First-principles data

Crystal, Symmetry, Case, measured, Functional, Remark, Result
Ag4KRb3Se4, "I4mm, tetragonal", shear strain of +3.6% between the [001] and [110] directions, -, DFT (PBEsol), without LO-TO splitting, highest phonon wavenumber at q = 0 (without LO–TO splitting) 145 cm-1
ScPtPdIn, F-43m, -, -, DFT (PBEsol), -, density of states within about 0.2 eV of the Fermi energy 0.472 states/eV per atom; average v_F 6.665 10⁵ m/s
AgInSe2, R-3m, -, "AgInSe2 (chalcopyrite, I-42d): band gap = 1.2 eV (298 K)", HSE06 hybrid DFT, doubtful, calculated minimum direct band gap 0.368 eV
In7N3Sb4, "R3, rhombohedral", P = 4 GPa, -, r2SCAN meta-GGA, -, lowest zone-center optical phonon frequency (negative if imaginary) 43.31 cm-1
Al3Au2Sr, "P6/mmm, hexagonal", -, -, HSE06 hybrid DFT, -, formation enthalpy -0.55 eV atom⁻¹
Cu3SiZr2, "R-3m, rhombohedral", using the Zr2Rh3Si cell parameters, -, HSE06 hybrid DFT, -, density of states within about 0.2 eV of the Fermi energy 0.384 states/eV per atom; spin polarisation near the Fermi level -10.06 %; maximum local spin moment 0.791 μB
AlO3Sn, "P-31m, trigonal", using the AlGeO3 cell parameters, -, SCAN, -, calculated E_gap 3.25 eV
Rb2LiSb, F-43m, -, -, MVS, -, calculated E_gap 2.27 eV
Mo3Nb2Ta, "Cmmm, orthorhombic", -, -, DFT (PBEsol), -, bulk modulus 237 GPa
Ga4InMgSe8, "F-43m, cubic", -, -, HSE06 hybrid DFT, -, formation enthalpy -0.62 eV atom⁻¹
FeSSb, "P21/c, monoclinic", -, -, mBJ, -, calculated E_gap 0.82 eV
Cu2LaLuO2Se2, "P4mm, tetragonal", -, -, MACE-MPA-0+D3(BJ) (machine-learned potential), -, formation enthalpy -2.08 eV atom⁻¹
alpha-PbO2-type silica, -, -, SiO2 (P3121): volume = 12.58 Å³/atom (diffraction), MACE-MPA-0+D3(BJ) (machine-learned potential), -, cell volume per atom 7.8 Å^3/atom
GaP4Sr2Tl3, "Cm, monoclinic", -, -, r2SCAN meta-GGA, -, cell volume per atom 26.4 Å^3/atom
ilmenite-type MnNiO3, "R-3, rhombohedral", (0001)-plane biaxial strain: -1%, "unstrained MnNiO3 (R-3): saturation moment per atom = 0.088 μB (298 K, room temperature, not ground state)", DFT (PBEsol), -, magnetic moment per atom 0.20 μ_B/atom
SSiTe, "I212121, orthorhombic", -, -, DFT-LDA, -, electron effective mass 0.50 m_0